Crystal, Space group, System, Method, Remark, Result, observed
SnSiGe2, "P6_3mc, #186", +1.6% isotropic strain within the (0001) plane, DFT (PBEsol), -, cell parameter a 4.189 Å; unit-cell edge length c 13.47 Å; mass per unit volume 4.738 g/cm^3; mean nearest-neighbour (NN) spacing 2.496 Å; shortest Ge nearest-neighbour distance 2.433 Å; longest Ge–X distance (X = first-shell neighbor) 2.640 Å, -
Lu2ScInN4, "I-4m2, #119", -, PET-MAD-S 1.6+D3(BJ) (machine-learned potential), without LO-TO splitting, highest phonon wavenumber at q = 0 (without LO–TO splitting) 507 cm-1, -
IrNiSi2, "Pm, #6", -, r2SCAN meta-GGA, doubtful: it includes the strain energy of another functional's geometry, enthalpy of formation -0.61 eV per atom, -
TaNbC2, "Fd-3m, #227", -, PET-MAD-S 1.6 (machine-learned potential), -, isotropic shear modulus μ (Hill approximation) 129.9 GPa; Young's modulus E in the Hill approximation 327.9 GPa; frequency of the highest optical mode at Γ in the computed cell 614.0 cm-1; total-energy difference E − E(ordered R-3m) 0.012 meV/atom; Poisson's ratio (Voigt–Reuss–Hill average) 0.263; polycrystalline longitudinal sound velocity 6.048 km/s, -
CdAl2Se2Te2, "C2, #5", "C2 configuration, 67% heteroatomic pairs", DFT (PBEsol), -, cell parameter a 8.311 Å; length of lattice vector b 11.14 Å; unit-cell edge length c 5.939 Å; mass per unit volume 4.812 g/cm^3; mean nearest-neighbour (NN) spacing 2.513 Å, -
Sr3ZrTi2O9, "P4/mmm, #123", -, PBEsol0, -, computed smallest valence-to-conduction band gap at the same k-point 4.323 eV, -
In2Ga3P5, "R3m, #160", -, MACE-MPA-0 (machine-learned potential), without LO-TO splitting, highest phonon wavenumber at q = 0 (without LO–TO splitting) 355 cm-1, -
HfTiO4, Pmn21, +2.25% biaxial strain in the (001) plane, DFT (PBEsol), -, average in-plane stress (tensile positive) 2.314 GPa, -
ScPS4 (scandium thiophosphate), "I-4, #82", -, DFT (PBEsol), -, enthalpy of formation -0.96 eV per atom, -
Ge5Si, Imm2, +1% biaxial strain in the (001) plane, SevenNet-0 (machine-learned potential), without LO-TO splitting, highest phonon wavenumber at q = 0 (without LO–TO splitting) 304 cm-1, -
Sn2SbNbO6, "P4/mmm, #123", -, DFT (PBE), -, enthalpy of formation -1.46 eV per atom, -
TiSi3O8, Cmmm, -, DFT (PBEsol), -, computed smallest valence-to-conduction band gap at the same k-point 1.746 eV, -
SrGa2 (strontium digallide), "P6/mmm, #191", +1.6% strain applied along the [1-100] axis, DFT (PBEsol), -, density of states N(E) averaged over approximately EF ± 0.2 eV 0.464 states/eV per atom; mean Fermi velocity ⟨vF⟩ 5.333 10⁵ m/s; strain energy per atom 2.061 meV/atom; uniaxial stress (tension positive) 1.685 GPa, -
In2AlN3, "Imm2, #44", "-3.6% [001] uniaxial strain, lateral dimensions fixed", LAK, -, computed VBM–CBM gap 1.48 eV, -
TiW, "P2_1/m, #11", +0.5% isotropic strain within the (001) plane, DFT (PBEsol), -, density of states N(E) averaged over approximately EF ± 0.2 eV 1.178 states/eV per atom; mean Fermi velocity ⟨vF⟩ 3.352 10⁵ m/s; strain energy per atom 0.625 meV/atom; average in-plane stress (tensile positive) 1.330 GPa, -
hexagonal tungsten trioxide, "P6/mmm, #191", -, PET-MAD-S 1.6 (machine-learned potential), -, elastic stiffness c44 61.41 GPa, -
Ga6AlP3As4, "R3m, #160", +1.5% strain applied along the [11-20] axis, PET-OMat-S (machine-learned potential), -, strain energy per atom 1.673 meV/atom; uniaxial stress (tension positive) 1.569 GPa, -
Cd6S2Se3Te, "P31m, #157", -1.2% strain applied along the [0001] axis, HSE06@PBE, -, computed smallest valence-to-conduction band gap at the same k-point 1.670 eV, -
zincblende aluminum phosphide, -, +0.75% isotropic strain within the (001) plane, r2SCAN meta-GGA, without LO-TO splitting, highest phonon wavenumber at q = 0 (without LO–TO splitting) 435 cm-1, unstrained AlP (F-43m): zone-centre TO phonon = 440 cm⁻¹ (300 K)
Ni3Cu3Sn2, "Pm, #6", -, rev-vdW-DF2, -, density of states N(E) averaged over approximately EF ± 0.2 eV 0.494 states/eV per atom, -
Li2VNbO6, R3, -, DFT-LDA, -, enthalpy of formation -2.71 eV per atom, -
AlSbO4 (aluminum antimonate), "P3_221, #154", -, rSCAN, -, enthalpy of formation -2.13 eV per atom, -
anatase-type ZrO2, I41/amd, -, DFT (PBEsol), -, computed smallest valence-to-conduction band gap at the same k-point 4.119 eV, "ZrO2 (monoclinic, P21/c): smallest direct gap = 5.3 eV (electron energy loss spectroscopy)"
Mn2FeNbO6, "R3, #146", -, DFT (PBEsol), not the ground state, net magnetic moment μ 1.10 μB per atom, -